sphalerite zinc telluride was studied in HSE, where its calculated band gap equals 2.23 eV. Experimentally, ZnTe (F-43m) has a band gap of 2.25 eV (zinc blende). Within r²SCAN, CaLaCu [Cmcm] is found to have a calculated band gap of 0.00 eV. Within HSE, Ga2Se3 [I41md] (-1.2% biaxial strain in the (001) plane) is found to have a calculated band gap of 2.78 eV. When unstrained Ga2Se3 (phase not stated) is measured, the band gap is 1.9 eV. GeSSe [I212121, No. 24] was studied in r²SCAN, where its calculated band gap equals 2.23 eV. InScZnO4 [R3m, No. 160] was studied in LMBJ, where its calculated band gap equals 3.51 eV. Ga5N3Sb2 [R3m, No. 160] was studied in HLE17, where its calculated band gap equals 0.00 eV. RuIr3 [I4/mmm] was studied in HSE12, where its calculated band gap equals 0.00 eV. InGa3PAs3 [Pmm2, No. 25] was studied in GW (G0W0@HSE06), where its calculated band gap equals 1.49 eV. Within DSH, KAuSeS [Pmc21, No. 26] is found to have a calculated band gap of 2.18 eV. NiCu [P-6m2, No. 187] (in the unit cell of PdCu) was studied in PBEsol+SOC, where its calculated band gap equals 0.00 eV. Within GW (G0W0@r2SCAN), In2GaP3 [I-4m2, No. 119] (at 2 GPa) is found to have a calculated band gap of 1.83 eV. Within HSE, Al5P3As2 [Imm2, No. 44] (at 4 GPa) is found to have a calculated band gap of 2.04 eV. Al2B [P-3m1] was studied in r2SCAN+SOC, where its calculated band gap equals 0.00 eV. Hf2SnS4Se2 [Cm] was studied in HSE06+D3(BJ), where its calculated band gap equals 1.41 eV. NaLuPo2 [R-3m, No. 166] (+2.4% strain applied along the [11-20] axis) was studied in HSE, where its calculated band gap equals 1.67 eV. Y2O2Te (yttrium oxytelluride) [I4/mmm, No. 139] (-0.8% strain applied along the [100] axis) was studied in EV93, where its calculated band gap equals 1.11 eV. Within DSH, CdZn2Te3 [Cm, No. 8] is found to have a calculated band gap of 2.37 eV. Within rMGGAC, Sn2Ge3S2Te3 [Cm] is found to have a calculated band gap of 0.63 eV. Within HSE06+D3, H2HgNCl [Pmma] (+0.5% uniaxial strain along [010]) is found to have a calculated band gap of 3.86 eV. Within GGA-PBEsol, Ba2LaTaO6 [R-3, No. 148] (-3% (0001) biaxial strain, out-of-plane dimension fixed) is found to have a calculated band gap of 3.78 eV. Ca2MgY3Te3Se3 [Cm, No. 8] was studied in r2SCAN+SOC, where its calculated band gap equals 0.00 eV. Within HSE, MgLa3Y2 [P4/mmm] is found to have a calculated band gap of 0.00 eV. β′-molybdic anhydride ((001) biaxial strain, ε = +2%) was studied in DD-r2SCANH, where its calculated band gap equals 2.83 eV. Measurements on unstrained MoO3 (orthorhombic layered, Pnma) find a band gap of 3.0 eV. Within DFT-LDA, CsHF [C2/m, No. 12] (-1.5% strain applied along the [100] axis) (remark: doubtful: it relaxed to a cell whose proportions differ from the given one's by over 8%) is found to have a calculated band gap of 5.61 eV.